Computed values

According to GGA-PBEsol, ThRhGa(10-10) (P-62m) (18.4 Å thick) has a calculated band-gap energy of 0.00 eV.
At the r2SCAN meta-GGA level, the neutral titanium vacancy (site 1 of 3) in Ba2SrTi3O9 (Amm2) (30-atom host supercell) shows a total spin magnetic moment of the cell of 4 μB and a largest local magnetic moment (spin contribution) of 0.415 μB.
According to GGA-PBE, α-aluminium trifluoride(10-10) (R-3c) (4.3 Å thick) has a calculated band-gap energy of 6.37 eV. Experimentally, bulk AlF3 (R-3c) has a band gap of 11.0 eV (approximate value).
At the r2SCAN meta-GGA level, a neutral B interstitial in C15 ZrMo2 (Fd-3m) (24-atom cell) shows a DOS within ~0.4 eV of E_F of 0.602 states/eV per atom.
At the r2SCAN meta-GGA level, ordered Mg0.25Cd0.25Zn0.5S(010) (Cm) (7.8 Å thick) shows a specific surface energy of 0.48 J m-2.
At the PBE+D3(BJ) level, iodine on the selenium site (site 1 of 3) in ordered In0.25Ga0.75Se0.75S0.25 (P3m1) (1 in every 12 substituted) (remark: doubtful) shows a ΔE_sub of 1.05 eV.
At the GGA-PBEsol level, ordered Cd0.5Hg0.5S0.5Se0.5 (R3m) shows an a of 4.237 angstrom, a c of 20.72 angstrom, a ρ_calc of 6.557 g cm⁻³, a mean nearest-neighbor separation of 2.561 angstrom and a separation of the closest pair of atoms of 2.527 angstrom.
At the GGA-PBEsol level, GaAl (R-3m) shows a DOS within ~0.2 eV of E_F of 0.392 states/eV per atom and a mean Fermi speed of 14.23 10⁵ m/s.
At the DFT-LDA level, PtPdGeSi (Pmn21) shows an atomic volume of 15.2 A^3/atom.
According to GGA-PBEsol, ordered Al0.75Ga0.25N (P-43m) has a B_0 of 199 GPa.
According to HSE06 hybrid DFT, an atomically thin sheet of orthorhombic germanium(II) selenide (1-layer-thick film) has an electron affinity χ of 3.21 eV. Measurements on GeSe (Pnma) find an electron affinity of 4.27 eV (ionisation energy less the band gap).
At the PW91 level, arsenic on the germanium site (site 4 of 4) in ordered Ge0.8Si0.2 (C2/m) (1 in every 24 substituted) (remark: doubtful: it includes the strain energy of another functional's geometry) shows a ΔE_sub of 0.43 eV.
According to GGA-PBEsol, a neutral H interstitial in In4Te5S (Cm) (30-atom cell) has a calculated largest eigenvalue gap in the neighborhood of the Fermi level of 0.430 eV and a calculated gap between the highest occupied and lowest unoccupied levels of 0.000 eV.
According to GGA-PBEsol, Zn8SeS6O (F-43m) has an enthalpy of mixing ΔH_mix from the P-43m end members Zn4SeS3 and Zn4S3O of 22.39 meV atom⁻¹ and a hole effective mass (harmonic mean over directions) of 0.302 m₀.
According to optB88-vdW, the (110) surface of LiGaS2 (I-42d) (4.0 Å film) has a valence band maximum below the vacuum level of 6.50 eV.
At the r2SCAN meta-GGA level, the neutral oxygen vacancy (6-fold site) in strontium titanium trioxide (P63/mmc) (30-atom host supercell) (remark: doubtful: the moment doesn't fit the electron count, so bands are partly filled on this k-mesh) shows a total spin magnetic moment of the cell of 1.107 μB and a largest local magnetic moment (spin contribution) of 0.111 μB.
According to r2SCAN meta-GGA, CsYHgSe3(110) (Cmcm) (4.1 Å thick) has a mean nearest-neighbor separation of 2.755 angstrom, a distance between the top and bottom atomic planes of the slab of 3.230 angstrom and a separation of the closest pair of atoms of 2.468 angstrom.
At the r2SCAN meta-GGA level, an atomically thin sheet of Janus SnSSe (3L) (remark: doubtful) shows a valence band maximum below the vacuum level of 5.98 eV.
At the r2SCAN meta-GGA level, Sc4InN5 (R-3m) shows an a of 3.219 angstrom and a c of 39.15 angstrom.
According to DFT-LDA, the neutral sodium vacancy in NaAlSi (P4/nmm) (24 atoms per supercell, pure elements as reference) (remark: doubtful: it includes the strain energy of another functional's geometry) has a formation energy of 1.19 eV.
At the vdW-DF-cx level, the (11-20) surface of wurtzite InP (P63mc) (4.2 Å film) (remark: doubtful: it includes the strain energy of another functional's geometry) shows a specific surface energy of 0.64 J m-2. As measured, InP (F-43m) has a surface energy of 0.86 J/m² ((110) face, fracture surface energy).
According to GGA-PBEsol, Nb substituting for Ta in TaWSi4 (Cmmm) (1 in 6) has a ΔE_sub of -0.22 eV.
According to rev-vdW-DF2, a sheet of Cr2Se2Te (R3m) (1 layer) has a largest local magnetic moment (spin contribution) of 2.993 μB.
At the DFT-LDA level, an atomically thin sheet of SnSb2Se2Te2 (R3m) (1-layer-thick film) shows an energy of cleavage of 0.34 J m-2.
According to PBE+D3(BJ), an atomically thin sheet of Pt3Se4Te2 (P3m1) (2L) (remark: doubtful) has a DOS within ~0.2 eV of E_F of 0.281 states/eV per atom.
According to r2SCAN+rVV10, the neutral lanthanum vacancy in MgLa2Ni2 (P4/mbm) (30-atom host supercell) has a DOS within ~0.4 eV of E_F of 0.690 states/eV per atom.
According to DFT-LDA, orthorhombic disilver sulfate(010) (Fddd) (8.5 Å thick) has a valence band maximum below the vacuum level of 6.34 eV.
According to SevenNet-0 (machine-learned potential), CaF2-type nickel disilicide(111) (15.7 Å thick) has a specific surface energy of 0.77 J m-2.
According to GGA-PBE, a neutral P vacancy in InScNP (R3m) (28-atom cell) has a total spin magnetic moment of the cell of 0.953 μB and a largest local magnetic moment (spin contribution) of 0.523 μB.
According to HSEsol, a neutral cadmium antisite on the magnesium site in MgCd3Zn2O6 (P3m1) (48-atom host supercell) has a calculated largest eigenvalue gap in the neighborhood of the Fermi level of 1.305 eV and a calculated gap between the highest occupied and lowest unoccupied levels of 1.305 eV.
According to GGA-PBE, germanium (P-3m1) (at a (0001) biaxial strain of -2%) has an a of 3.983 angstrom and a c of 6.752 angstrom.
According to r2SCAN meta-GGA, ordered Ga0.4Al0.6P0.2Sb0.8(11-20) (R3m) (6.4 Å thick) has an electron affinity χ of 4.79 eV.